Simulation summary

Crystal	Space group	Case	measured	Theory	Result
antiferrodistortive strontium titanium trioxide	-	Ba replacing Sr, on 1 of 8 sublattice sites	undoped SrTiO3 (perovskite, I4/mcm): band gap 3.26 eV (single crystal, 3 K, optical absorption)	TPSS	theoretical widest gap near the Fermi level 1.926 eV; theoretical gap between filled and empty levels 1.926 eV
CsSrBiBr6	#149	neutral Bi-on-Br antisite, cell size N_atoms = 27	-	HSE	theoretical widest gap near the Fermi level 1.864 eV; theoretical gap between filled and empty levels 1.864 eV; net spin moment of the cell 2 μB; largest spin moment on one atom 1.000 μB